First-principles data

[GGA-PBEsol] beta-cristobalite silica (space group Fd3̄m, no. 227): cell volume per atom = 17.4 Å³/atom [measured: volume 15.04 Å³/atom (diffraction)]
[N12] silicon carbide (space group P4̄m2, no. 115): cell volume per atom = 10.0 Å³/atom [measured: SiC (R3m): volume 10.35 Å³/atom (diffraction)]
[DFT-LDA] 1T-vanadium ditelluride (space group P3̄m1, no. 164) (remark: doubtful): cell volume per atom = 22.6 Å³/atom [measured: VTe2 (C2/m): volume 24.47 Å³/atom (diffraction)]
[GFN1-xTB (tight binding)] ordered Sn₀.₅Ge₀.₅Si₂N₄ (space group I4̄, no. 82): cell volume per atom = 11.2 Å³/atom
[DFT-LDA] ordered CdS₀.₅Se₀.₂₅Te₀.₂₅ (space group P3m1, no. 156): cell volume per atom = 26.6 Å³/atom
[r²SCAN] Mn₆CrTi₅ (space group Immm, no. 71), under uniaxial strain of -1.5% in the [010] direction: cell volume per atom = 12.5 Å³/atom
[GGA-PBEsol] scandium dioxide (space group C2/m, no. 12), -1.2% (001) biaxial strain: cell volume per atom = 10.3 Å³/atom
[SevenNet-l3i5 (machine-learned potential)] Ru₆AgCo (space group P2/m, no. 10): cell volume per atom = 14.1 Å³/atom
[GGA-PBEsol] NiAu3In (space group I4mm), +1% biaxial strain in the (100) plane: cell volume per atom = 16.5 Å³/atom
[rev-vdW-DF2] orthorhombic silicon disulfide, under uniaxial strain of -1% in the [001] direction: cell volume per atom = 23.9 Å³/atom [measured: unstrained SiS2 (Ibam): volume 24.65 Å³/atom (diffraction)]
[BLYP] cesium fluorosilicate (space group Fm3̄m, no. 225), -2% (111) biaxial strain: cell volume per atom = 20.4 Å³/atom [measured: unstrained Cs2SiF6 (Fm-3m): volume 19.52 Å³/atom (diffraction)]
[PET-OMat-S (machine-learned potential)] InNb₂Hf (space group P4/mmm, no. 123): cell volume per atom = 19.9 Å³/atom
[GGA-PBEsol] Fe2NiB (space group I-4), +1% uniaxial strain along [001]: cell volume per atom = 9.2 Å³/atom
[PET-MAD-S 1.6 (machine-learned potential)] GeC (space group R3m): cell volume per atom = 11.9 Å³/atom
[vdW-DF3-opt2] C₄H₆I₂N₂Zn (space group Cmcm, no. 63): cell volume per atom = 16.6 Å³/atom [measured: volume 17.37 Å³/atom (220 K, diffraction)]
[PET-OMat-S (machine-learned potential)] Pd₄Ti₂HfSb₄ (space group Ama2, no. 40): cell volume per atom = 22.1 Å³/atom
[PET-OMAD-S+D3(BJ) (machine-learned potential)] C₆H₄F₄Br₂P₂ (space group P1̄, no. 2), under 1.5 GPa: cell volume per atom = 13.4 Å³/atom
[r²SCAN] In₈CoSc₂ (space group P4/mmm, no. 123): cell volume per atom = 21.6 Å³/atom
[rev-vdW-DF2] Nb₂TaS₃Se₃ (space group P3m1, no. 156): cell volume per atom = 20.4 Å³/atom
[rVV10] Sn₄VS₆Se₄ (space group P3m1, no. 156): cell volume per atom = 23.9 Å³/atom
[GGA-PBEsol] PX-phase PTO, under 15 GPa: cell volume per atom = 12.3 Å³/atom [measured: PbTiO3 (I4/m) at ambient pressure: volume 14.65 Å³/atom (293 K, diffraction)]
[r2SCAN+rVV10] Ta₂FeTeS₅ (space group Cm, no. 8): cell volume per atom = 20.6 Å³/atom
[r²SCAN] NiCo₅ (space group Cmmm, no. 65), under uniaxial strain of -0.8% in the [100] direction: cell volume per atom = 10.8 Å³/atom
[GGA-PBEsol] HgAg₂GeSOTe₂ (space group P1, no. 1), +0.5% (001) biaxial strain: cell volume per atom = 23.2 Å³/atom